Compound & Space group & Case & Theory & Remark & Result & experimental value \\
\hline
tetragonal Th$_{5}$Si$_{4}$ (thorium silicide) & #92 & - & r2SCAN & - & bulk modulus 88 GPa & - \\
La2Zn2O5 & Pnma & - & HSE06 & - & average volume per atom 13.9 Å³ per atom & - \\
monoclinic Sr$_{2}$ScNbO$_{6}$ (strontium scandium niobium oxide) & #14 & - & r2SCAN & - & calculated density 5.19 g/cm^3; energy relative to competing phases -65 meV/atom; E$_{coh}$ 6.52 eV atom⁻¹ & - \\
orthorhombic Gd$_{11}$InAl$_{20}$O$_{48}$ (gadolinium indium aluminum oxide) & #22 & (011) surface & r2SCAN & - & γ$_{surf}$ 1.66 J/m2 & - \\
orthorhombic Sc$_{3}$GeSe$_{2}$(103) surface & #71 & - & r2SCAN & - & work function Φ 3.39 eV & - \\
tetragonal Sr$_{4}$LaSe$_{5}$ (strontium lanthanum selenide) & #139 & (001) surface, slab: large & RPBE & - & DFT (RPBE) adsorption energy for H* 0.438 eV & - \\
tetragonal La$_{3}$V$_{2}$N$_{6}$ (lanthanum vanadium nitride) & #139 & (001) surface & RPBE & on (001), O next to La, H to La and N & dissociation barrier of adsorbed H$_{2}$O (RPBE) 0.11 eV & - \\
cubic HfWTc$_{2}$ intermetallic & #225 & - & r2SCAN & - & bulk modulus 261 GPa & - \\
tetragonal BaAgTeF & #129 & - & r²SCAN+rVV10 & - & bulk modulus 49 GPa & - \\
cubic Sr$_{2}$Rh intermetallic & #225 & - & r2SCAN & - & net spin moment 0.00 Bohr magnetons per atom & - \\
alacranite (As8S9) & P2/c & (101) surface & r²SCAN+rVV10 & - & γ$_{surf}$ 0.19 J/m2 & - \\
orthorhombic Sn$_{2}$Sb$_{2}$Se$_{5}$ & #62 & - & HSE06 & - & computed band gap 0.88 eV & - \\
hexagonal Hf$_{3}$Ru$_{3}$SnAs$_{2}$ (hafnium ruthenium tin arsenide) & #189 & - & r2SCAN & - & bulk modulus 193 GPa & - \\
beta-Ni$_{2}$P$_{2}$O$_{7}$ & - & - & r²SCAN+U & - & average volume per atom 10.5 Å³ per atom & Ni2P2O7 (P21/c): volume 10.42 Å³/atom (diffraction) \\
rhombohedral Zn$_{2}$SiO$_{4}$(01$\bar{1}$2) surface & #148 & - & r2SCAN & - & γ$_{surf}$ 1.34 J/m2 & - \\
MnRhAl2 & I4/mmm & - & r2SCAN & - & calculated density 6.44 g/cm^3; energy relative to competing phases 53 meV/atom; E$_{coh}$ 4.66 eV atom⁻¹; density of states at the Fermi level 0.38 per eV per atom & - \\